Ta5Nb5Mn2 [Pmm2], Pmm2 order with 52% unlike pairs by DFT (r2SCAN) → volume per atom 16.8 Å³/atom
beta-acetonitrile (C2H3N) [Cmc2_1], +3% uniaxial strain along [010] by r2SCAN+D3(BJ) → volume per atom 9.6 Å³/atom [expt.: unstrained C2H3N (Cmc21): volume = 10.74 Å³/atom (206 K, diffraction)]
SmTi2FeN [P4/mmm], at 3 GPa by PET-OMat-S (machine-learned potential) → volume per atom 16.0 Å³/atom
Mg2Hg5STe6 [Cm] by DFT (r2SCAN) (remark: doubtful: two programs disagree under PBEsol) → volume per atom 33.4 Å³/atom